Pd2HfIn (Fm-3m) by MS2 => cell volume per atom 17.2 A^3/atom
Bi2CdS4 (C2/m) by RPBE => cell volume per atom 28.4 A^3/atom
CsGdCdSe3 (Cmcm) by DFT (PBE) => cell volume per atom 33.4 A^3/atom [measured: volume 31.48 Å³/atom (153 K, diffraction)]
CsCl-type YAu by RPBE => cell volume per atom 24.1 A^3/atom [measured: volume 22.54 Å³/atom (diffraction)]
indium fluoride (R-3c) by HSE06+D3 => cell volume per atom 14.8 A^3/atom [measured: volume 15.19 Å³/atom (diffraction)]
zircon-type dysprosium vanadate by RPBE => cell volume per atom 14.0 A^3/atom [measured: volume 13.34 Å³/atom (diffraction)]
matlockite-type barium fluorochloride (P4/nmm) by r2SCANh => cell volume per atom 23.4 A^3/atom [measured: volume 23.25 Å³/atom (diffraction)]
Ag2MoI4O14 (C2/c) by revPBE => cell volume per atom 18.1 A^3/atom [measured: volume 14.80 Å³/atom (293 K, diffraction)]
defect chalcopyrite zinc indium telluride by MS2 => cell volume per atom 33.5 A^3/atom
SnGeS3 (P2_1/c) by hybrid DFT (HSE06) => cell volume per atom 28.3 A^3/atom [measured: volume 24.47 Å³/atom (diffraction)]
Magnéli phase V5O9 by vdW-DF-cx => cell volume per atom 9.9 A^3/atom [measured: volume 10.09 Å³/atom (diffraction)]
tetravanadium heptoxide (P-1) by DFT (LDA) => cell volume per atom 9.2 A^3/atom [measured: volume 10.04 Å³/atom (diffraction)]
FeB-type manganese monoboride by SCAN => cell volume per atom 8.3 A^3/atom [measured: volume 8.58 Å³/atom (diffraction)]
SrHI3O9 (P21/c) by B3LYP => cell volume per atom 16.4 A^3/atom
CrF2 (P21/c) by r2SCAN+rVV10 => cell volume per atom 12.8 A^3/atom [measured: volume 12.96 Å³/atom (diffraction)]
ScAu2 (I4/mmm) by r2SCAN0 => cell volume per atom 18.1 A^3/atom